cubic PdFe [Pm-3m, #221]
functional: PET-OMat-S (machine-learned potential)
remark: not the ground state
elastic modulus C11: 80.65 GPa
elastic modulus C12: 191.7 GPa
elastic modulus C44: 77.25 GPa

YVS6, sheet, +2.4% biaxial strain in its plane
functional: DFT (PBEsol)
average distance from each atom to its closest neighbor: 2.283 angstrom
geometric thickness (center to center of the outermost atoms): 6.123 angstrom
shortest V–X distance (X in the first shell): 2.405 angstrom
longest V bond length in the first coordination shell: 2.671 angstrom

rutile VO2, at the lattice parameters of TiO2
functional: r2SCAN meta-GGA
DOS within ~0.2 eV of EF: 0.489 states/eV per atom
spin polarization near EF: 100 %
maximum site-projected spin moment: 1.148 μB

MgAgAs-type ScAuSn
functional: DFT (PBEsol)
incompressibility: 99 GPa

half-Heusler NiMnSb, at a pressure of 15 GPa
functional: DFT (PBEsol)
DOS within ~0.2 eV of EF: 0.290 states/eV per atom
mean Fermi speed: 7.118 10⁵ m/s
spin polarization near EF: 49.74 %
maximum site-projected spin moment: 3.487 μB
directionally averaged bare plasma frequency: 5.606 eV
direction-averaged ρλ: 13.65 10⁻¹⁶ Ω m²
measured: NiMnSb (F-43m): plasma energy 4.46 eV (film, 300 K, IR reflectance); NiMnSb (F-43m) at ambient pressure: ordered moment 3.85 μB (for Mn, XMCD sum rules)

trigonal ordered In0.5Ga0.5As [P3m1, #156]
functional: DFT (PBE)
Hill shear modulus: 29.26 GPa
polycrystalline Young's modulus (Hill): 74.00 GPa
elastic modulus C11: 93.14 GPa
elastic modulus C12: 35.45 GPa
elastic modulus C13: 25.64 GPa
elastic modulus C33: 112.5 GPa

hexagonal AlCu [P-6m2, #187], biaxially strained by +2.4% in the (0001) plane
functional: SevenNet-l3i5 (machine-learned potential)
energy relative to the unstrained structure: 6.638 meV per atom
average of the two in-plane principal stresses (tension taken as positive): 3.092 GPa

rhombohedral BaHfO2F2 [R3m, #160], at a pressure of 4.5 GPa
functional: PET-OMAD-S (machine-learned potential)
cell volume per atom: 13.8 Å³ per atom